Simulation summary

Magnéli phase Ti6O11 by r²SCAN+U => atomic volume 11 Å³ per atom; vs experiment: volume 10.52 Å³/atom (diffraction)